First-principles data

Q: What does r²SCAN give for cubic BiCu3O4 (Pm-3n)?
A: The atomic volume is 11.6 A^3/atom.

Task: estimate the r2SCAN+rVV10 result for cubic Li6HgI8 (Fm-3m).
Answer: atomic volume 28.6 A^3/atom

Task: estimate the r2SCAN+rVV10 result for orthorhombic Sr4InN (Cmcm).
Answer: atomic volume 32.7 A^3/atom

Task: estimate the r²SCAN result for trigonal K3NaZn2F9 (P-3m1).
Answer: atomic volume 13.6 A^3/atom

Task: estimate the r²SCAN result for monoclinic Cs2Nb3F9 (C2/m).
Answer: atomic volume 19.7 A^3/atom

Task: estimate the r²SCAN result for monoclinic Hf2NiGe (P2_1/m).
Answer: atomic volume 17.3 A^3/atom

Q: What does r2SCAN+U give for orthorhombic Gd3FeO6 (Cmc2_1)?
A: The atomic volume is 13.9 A^3/atom.

Task: estimate the r²SCAN result for Co11Ni4 (P42/mnm).
Answer: atomic volume 10.8 A^3/atom

Task: estimate the r2SCAN+U result for triclinic CoNb3(PO4)6 (P1).
Answer: atomic volume 14.0 A^3/atom

Q: What does r²SCAN give for monoclinic Mn5Pd6In (P2/m)?
A: The atomic volume is 15.3 A^3/atom.

Task: estimate the r2SCAN+rVV10 result for triclinic Rb(H2S)(SH) (P-1).
Answer: atomic volume 18.8 A^3/atom

Task: estimate the r²SCAN result for Bi4TaO8Cl (P4/mmm).
Answer: atomic volume 15.1 A^3/atom
Measurements on Bi4TaO8Cl (Pna21) find a volume of 15.40 Å³/atom (diffraction).

Task: estimate the r²SCAN result for NaHoP2O7 (P21/c).
Answer: atomic volume 13.8 A^3/atom

Task: estimate the r²SCAN result for tetragonal Sc2CoAu (P4/mmm).
Answer: atomic volume 17.8 A^3/atom

Task: estimate the r2SCAN+U result for monoclinic AcMnGeO5 (C2/c).
Answer: atomic volume 13.3 A^3/atom

Q: What does r²SCAN give for orthorhombic Pd6Au5Sn (Immm)?
A: The atomic volume is 16.4 A^3/atom.

Task: estimate the r²SCAN result for rhombohedral RaPuF6 (R-3m).
Answer: atomic volume 28.3 A^3/atom

Task: estimate the r²SCAN result for Y2AgGe2 (P4/mbm).
Answer: atomic volume 21.7 A^3/atom

Task: estimate the r²SCAN result for tetragonal CsIr2As2 (I4/mmm).
Answer: atomic volume 24.1 A^3/atom

Task: estimate the r²SCAN result for γ-eucryptite (LiAlSiO4).
Answer: atomic volume 11.5 A^3/atom
In the lab, it shows a volume of 11.67 Å³/atom (diffraction).

Task: estimate the r²SCAN result for monoclinic Cu2Ta4O11 (C2/c).
Answer: atomic volume 12.3 A^3/atom

Task: estimate the r2SCAN+U result for triclinic Cu2AsO4 (P-1).
Answer: atomic volume 12.6 A^3/atom

Q: What does r²SCAN give for monoclinic Li5OsO5 (C2/m)?
A: The atomic volume is 9.3 A^3/atom.

Q: What does r²SCAN give for hexagonal La5B3O13 (P6_3/m)?
A: The atomic volume is 12.8 A^3/atom.